Crystal  Symmetry  System  Theory  Remark  Result  lab value
Sb2SeTe2  R3m  sheet, 2 layers  HSE06@PBE  -  computed bandgap energy 0.6 eV  bulk Sb2SeTe2 (alloy, R-3m): band gap = 0.42 eV (98 K, FTIR)
Ge2MoSi4W2 (010) surface  Imm2  9.8 Å film  r2SCAN meta-GGA  doubtful: it includes the strain energy of another functional's geometry  γ_surf 2.4 J/m²  -